Simulation summary

formula  symmetry  system  observed  method  result
Sc2O  No. 186  -  -  HSE06  formation energy -1.97 eV/atom
VS  No. 8  -  VS (P63/mmc): volume 14.21 Å³/atom (diffraction)  PBEsol  volume 13.5 Å³/atom
HfCuAl  No. 129  cell parameters taken from HfCuSn  -  AM05  density of states within about 0.2 eV of the Fermi level 0.740 states/eV per atom
HfMoGe4  No. 12  -  -  HISS  volume 16.1 Å³/atom